DFT results

triclinic Mn4Al11 (#2), +3.6% biaxial strain in the (100) plane
functional: DFT-PBE
atomic volume: 14.8 Å³ per atom
observed: unstrained Mn4Al11 (P-1): volume 14.45 Å³/atom (diffraction)

B2 NiTi
functional: DFT (LDA)
atomic volume: 12.7 Å³ per atom
observed: NiTi (P21/m): volume 13.73 Å³/atom (diffraction)

rhombohedral KNbO3 (#160)
functional: DFT-PBEsol
atomic volume: 12.8 Å³ per atom
observed: KNbO3 (P4mm): volume 12.98 Å³/atom (diffraction)

BaSr2Cl6 (P-6), -4.5% biaxial strain in the (0001) plane
functional: PET-OMat-S (machine-learned potential)
atomic volume: 26.2 Å³ per atom

monoclinic InGa2Al3P6 (#8), -1.6% uniaxial strain along [001]
functional: SevenNet-l3i5 (machine-learned potential)
atomic volume: 21.5 Å³ per atom

TiAl3 (Cmmm)
functional: LAK
atomic volume: 16.1 Å³ per atom

trigonal Mo2Re2SSe7 (#156), at 4 GPa
functional: r²SCAN+D3(BJ)
atomic volume: 18.6 Å³ per atom

Ca6MgTl (R-3m)
functional: SevenNet-l3i5 (machine-learned potential)
atomic volume: 34.6 Å³ per atom

triclinic CdVAsO6 (#2)
functional: PBE+U
atomic volume: 12.3 Å³ per atom

rhombohedral TlScSe2 (#166)
functional: DFT-r2SCAN
atomic volume: 26.2 Å³ per atom

monoclinic Zr5C2N3 (#12), +0.75% uniaxial strain along [100]
functional: DFT-r2SCAN
atomic volume: 12.5 Å³ per atom

rhombohedral Y2CoAgBi2 (#160), +2% biaxial strain in the (0001) plane
functional: DFT-PBEsol
atomic volume: 24.1 Å³ per atom

rhombohedral Mg2TiGeO6 (#146), +2.4% biaxial strain in the (0001) plane
functional: rigid-ion Morse (force field)
atomic volume: 10.6 Å³ per atom

trigonal ordered Ga0.5Al0.5P (#156)
functional: DFT-PBEsol
atomic volume: 20.3 Å³ per atom

monoclinic CoAu2Cu (#12)
functional: DFT-PBEsol
atomic volume: 14.3 Å³ per atom

rhombohedral In3ScO6 (#146)
functional: SevenNet-0 (machine-learned potential)
atomic volume: 13.0 Å³ per atom

orthorhombic MnPtPdNi (#47)
functional: DFT-PBE
atomic volume: 13.9 Å³ per atom

Fe3Ni (Pm-3m)
functional: DFT (LDA)
remark: doubtful
atomic volume: 9.7 Å³ per atom

antifluorite Li2Te
functional: DFT-PBEsol
atomic volume: 22.3 Å³ per atom
observed: volume 22.93 Å³/atom (diffraction)

hexagonal ordered TiSi0.5Ge0.5 (#187), -0.8% biaxial strain in the (0001) plane
functional: DFT-PBEsol
atomic volume: 16.8 Å³ per atom

AgGaS2 (P-4m2)
functional: DFT-r2SCAN
atomic volume: 21.4 Å³ per atom
observed: AgGaS2 (I-42d): volume 21.30 Å³/atom (diffraction)

monoclinic ordered Zr0.25Ti0.75Si (#6)
functional: DFT-PBE
atomic volume: 15.7 Å³ per atom

orthorhombic W2In2PC (#38)
functional: MACE-MPA-0 (machine-learned potential)
atomic volume: 16.8 Å³ per atom

orthorhombic ZnSnN2 (#29)
functional: DFT (LDA)
atomic volume: 13.2 Å³ per atom

hexagonal TaB2, at 6 GPa
functional: DFT-PBE
atomic volume: 9.0 Å³ per atom
observed: TaB2 (P6/mmm) at ambient pressure: volume 8.98 Å³/atom (diffraction)

cubic GaRu3C (#221)
functional: optB86b-vdW
atomic volume: 12.8 Å³ per atom

orthorhombic SrYPt4C4 (#22)
functional: MACE-MPA-0 (machine-learned potential)
remark: doubtful: it relaxed to a cell whose proportions differ from the given one's by over 8%
atomic volume: 14.9 Å³ per atom

monoclinic ordered Hf0.25Ti0.75O2 (#12), +1% biaxial strain in the (100) plane
functional: PET-OMAD-S (machine-learned potential)
atomic volume: 10.9 Å³ per atom

orthorhombic Pb2HfTiO6 (#25)
functional: DFT-PBEsol
atomic volume: 13.4 Å³ per atom

HfGeO4 (P-4m2)
functional: AM05
atomic volume: 10.5 Å³ per atom
observed: HfGeO4 (I41/a): volume 10.34 Å³/atom (diffraction)

monoclinic La2ScAlO6 (#12)
functional: DFT (LDA)
atomic volume: 11.6 Å³ per atom

stishovite (SiO2) (#136)
functional: BLYP
atomic volume: 8.3 Å³ per atom
observed: volume 7.75 Å³/atom (diffraction)